{"formula": "TiTa2B4", "sg": "Immm, no. 71", "xc": "PET-OMAD-S (machine-learned potential)", "bulk modulus [GPa]": 255}
{"formula": "CaLa2SiO6", "sg": "R-3, no. 148", "xc": "r2SCAN", "remark": "without LO-TO splitting", "top optical phonon [cm⁻¹]": 737}
{"formula": "Cd8S6TeSe", "sg": "Pm, no. 6", "xc": "MACE-MPA-0 (machine-learned potential)", "lowest optical phonon at the zone centre (negative if imaginary) [cm⁻¹]": 35.38}
{"formula": "NbSiP", "sg": "P4/nmm", "xc": "PET-MAD-S 1.6 (machine-learned potential)", "lowest optical phonon at the zone centre (negative if imaginary) [cm⁻¹]": 132.0}
{"formula": "MgCdZnTeSe2", "sg": "Pm, no. 6", "xc": "r2SCAN-L", "remark": "doubtful: it includes the strain energy of another functional's geometry", "energy of mixing from MgCdZnTe3 and MgCdZnSe3 in the R3m structure [meV/atom]": 8.564}
{"formula": "NBrCl", "sg": "P-1, no. 2", "xc": "MS-PBEl", "remark": "doubtful: it includes the strain energy of another functional's geometry", "energy of formation [eV per atom]": 0.00}
{"formula": "Mg2SiO4", "sg": "Cmc2_1, no. 36", "xc": "r2SCAN", "lowest optical phonon at the zone centre (negative if imaginary) [cm⁻¹]": 104.5, "mean electronic relative permittivity": 3.085, "long-wavelength refractive index (mean over directions)": 1.756, "experiment": "Mg2SiO4 (olivine): refractive index 1.651 (at 589 nm, mean index)"}
{"formula": "LiInSb", "sg": "P-3m1, no. 164", "xc": "PET-MAD-S 1.6 (machine-learned potential)", "energy of formation [eV per atom]": -0.44}
{"formula": "Cu5S2SeTe2", "sg": "R3m, no. 160", "xc": "PET-OMat-S (machine-learned potential)", "shear modulus (Hill average) [GPa]": 10.74, "Young's modulus (Hill average) [GPa]": 30.61, "elastic constant C11 [GPa]": 76.88, "elastic constant C12 [GPa]": 62.48, "elastic constant C13 [GPa]": 57.69, "elastic constant C33 [GPa]": 109.8}
{"formula": "Zr3MnO", "sg": "Pm-3m", "xc": "revTPSS", "energy of formation [eV per atom]": -1.04}
{"formula": "tetragonal WO3", "sg": "P4/ncc, no. 130", "case": "-1% biaxial strain in the (001) plane", "xc": "HSE06", "volume [Å³ per atom]": 13.5, "experiment": "unstrained WO3 (P4/ncc): volume 13.74 Å³/atom (diffraction)"}
{"formula": "MgHfO3", "sg": "R-3, no. 148", "xc": "RPA@r2SCAN", "energy of formation [eV per atom]": -3.43}
{"formula": "ZrNiZnAl", "sg": "P-6m2", "xc": "PBEsol", "volume [Å³ per atom]": 15.2}
{"formula": "Ca2SrSn2O7", "sg": "I4/mmm, no. 139", "xc": "MACE-MPA-0 (machine-learned potential)", "lowest optical phonon at the zone centre (negative if imaginary) [cm⁻¹]": -93.39}
{"formula": "Ga2AlPAs2", "sg": "I-4m2, no. 119", "xc": "PET-OMAD-S (machine-learned potential)", "elastic constant C44 [GPa]": 48.29, "Poisson's ratio (Hill average)": 0.272, "Vickers hardness (empirical estimate) [GPa]": 5.620, "longitudinal speed of sound in a polycrystal [km/s]": 5.202, "transverse speed of sound in a polycrystal [km/s]": 2.911, "elastic Debye temperature [K]": 344.9}
{"formula": "GaAl4N5", "sg": "Immm, no. 71", "case": "-1.5% uniaxial strain along [010]", "xc": "r2SCAN", "longest distance from Ga to its first shell of neighbours [Å]": 2.093, "mean transverse strain [%]": 0.458}
{"formula": "Ga2AlAs3", "sg": "P31m, no. 157", "xc": "PET-OMat-S (machine-learned potential)", "shear modulus (Hill average) [GPa]": 38.84, "Young's modulus (Hill average) [GPa]": 96.30, "elastic constant C11 [GPa]": 117.8, "elastic constant C12 [GPa]": 40.96, "elastic constant C13 [GPa]": 25.25, "elastic constant C33 [GPa]": 136.1}
{"formula": "MgSc2C", "sg": "R-3m, no. 166", "xc": "optB86b-vdW", "density of states within about 0.2 eV of the Fermi level [states/eV per atom]": 0.778, "mean Fermi velocity [10⁵ m/s]": 2.544}
{"formula": "Sn3Pb2Si3", "sg": "Amm2, no. 38", "case": "at 1 GPa", "xc": "HSE06", "density of states within about 0.2 eV of the Fermi level [states/eV per atom]": 0.058}
{"formula": "YAl3N4", "sg": "I-42m, no. 121", "case": "on the lattice of YGa3N4", "xc": "r2SCAN", "static permittivity": 11.0}
{"formula": "WMoRuCu", "sg": "Pmm2, no. 25", "xc": "PBEsol", "density of states within about 0.2 eV of the Fermi level [states/eV per atom]": 0.752, "mean Fermi velocity [10⁵ m/s]": 3.886, "shear modulus (Hill average) [GPa]": 92.36, "Young's modulus (Hill average) [GPa]": 249.6, "Drude plasma energy (mean over directions) [eV]": 5.221, "resistivity times mean free path, ρλ (mean over directions) [10⁻¹⁶ Ω m²]": 8.658}
{"formula": "RbKPdBr4", "sg": "Pmmm", "case": "+2.25% shear strain between [001] and [100]", "xc": "r2SCAN", "static permittivity": 5.0}
{"formula": "SrRu2O6", "sg": "P-31m", "case": "-4.5% biaxial strain in the (0001) plane", "xc": "PET-MAD-S 1.6+D3(BJ) (machine-learned potential)", "volume [Å³ per atom]": 13.0}
{"formula": "Be2PN3", "sg": "Cmc2_1, no. 36", "case": "at 5 GPa", "xc": "HSE06+BSE", "refractive index at 589 nm with excitons": 2.147}
{"formula": "Cr3Al", "sg": "Pm-3n", "case": "on the lattice of Cr3Si", "xc": "AM05", "density of states within about 0.2 eV of the Fermi level [states/eV per atom]": 0.636, "largest spin moment on one atom [μB]": 0.000}
{"formula": "NaCdIrH6", "sg": "F-43m", "case": "at 5 GPa", "xc": "HISS+SOC", "calculated band gap [eV]": 5.07}
{"formula": "PbSiO4", "sg": "P-421m", "xc": "DD-PBE0", "calculated band gap [eV]": 1.82}
{"formula": "BaPt2Ga2", "sg": "I4/mmm, no. 139", "xc": "vdW-DF2", "energy of formation [eV per atom]": -0.87}
{"formula": "Ir2Ni", "sg": "P-3m1, no. 164", "case": "-1% uniaxial strain along [11-20]", "xc": "r2SCAN+rVV10", "density of states within about 0.2 eV of the Fermi level [states/eV per atom]": 1.079, "mean Fermi velocity [10⁵ m/s]": 4.492, "spin polarisation near the Fermi level [%]": -23.23, "largest spin moment on one atom [μB]": 0.529, "energy relative to the unstrained cell [meV/atom]": 2.145, "uniaxial stress, positive in tension [GPa]": -5.408}
{"formula": "CsRb3Sb2F10", "sg": "Amm2, no. 38", "xc": "r2SCAN", "energy of formation [eV per atom]": -2.83}
{"formula": "Hf2RhZn", "sg": "Fm-3m", "xc": "PBEsol", "elastic constant C44 [GPa]": 34.65, "Poisson's ratio (Hill average)": 0.408, "longitudinal speed of sound in a polycrystal [km/s]": 3.951, "transverse speed of sound in a polycrystal [km/s]": 1.559, "elastic Debye temperature [K]": 203.6}
{"formula": "Pt2Au", "sg": "Immm, no. 71", "xc": "r2SCAN", "density [g/cm³]": 20.33, "mean distance to the nearest neighbour [Å]": 2.797, "lattice constant a [Å]": 2.797, "lattice constant b [Å]": 4.018, "lattice constant c [Å]": 8.535, "mean distance from the Pt site to its 12 nearest neighbours [Å]": 2.826}